Simulation summary

half-Heusler TaFeSb
functional: DFT (PBEsol)
calculated smallest direct gap: 1.545 eV

Hf3Zr3Al6C10 (space group P3m1)
functional: DFT (PBE)
density of states within about 0.4 eV of the Fermi level: 0.090 states/eV per atom

zinc blende gallium nitride (space group F-43m), +2.4% biaxial strain in the (110) plane, other dimensions held
functional: GFN1-xTB (tight binding)
remark: without LO-TO splitting
highest zone-center phonon: 390 cm-1
experiment: unstrained GaN (F-43m): highest zone-centre phonon 552 cm⁻¹

Sn2CGe (space group P3m1), +1% uniaxial strain along [0001]
functional: PET-OMat-S (machine-learned potential)
volume: 22.9 Å³/atom

RuCo2NiSi8 (space group R3m), -4.5% uniaxial strain along [11-20], other dimensions held
functional: r2SCAN meta-GGA
density of states within about 0.4 eV of the Fermi level: 0.269 states/eV per atom
energy relative to the unstrained cell: 25.11 meV/atom
uniaxial stress, positive in tension: -13.80 GPa

Y2NiSi4O12 (space group C2/m)
functional: PBE+U
magnetic moment: 0.10 μB/atom

CuGaSn2O6 (space group R3)
functional: AM05
remark: doubtful: it includes the strain energy of another functional's geometry
formation energy: -1.34 eV/atom

Sc2GaAlO6 (space group R3), at 5 GPa
functional: DFT (PBE)
calculated band gap: 4.94 eV

Ag4NBr (space group P-43m)
functional: revPBE
formation energy: 0.50 eV/atom

Mn2NiO3 (space group P-3m1)
functional: PBE+U
magnetic moment: 0.00 μB/atom

ordered CdTe0.75Se0.25 (space group P-43m), -1% biaxial strain in the (111) plane
functional: DFT (PBE)
lattice constant a: 6.489 Å
density: 5.539 g/cm³
mean distance to the nearest neighbour: 2.761 Å
shortest distance from Se to its first shell of neighbours: 2.713 Å
longest distance from Se to its first shell of neighbours: 2.719 Å
strain normal to the (111) plane: 0.801 %

Fe2Pd (space group I4/mmm)
functional: PW91
density of states within about 0.2 eV of the Fermi level: 0.807 states/eV per atom
mean Fermi velocity: 3.517 10⁵ m/s
spin polarisation near the Fermi level: -59.93 %
largest spin moment on one atom: 2.749 μB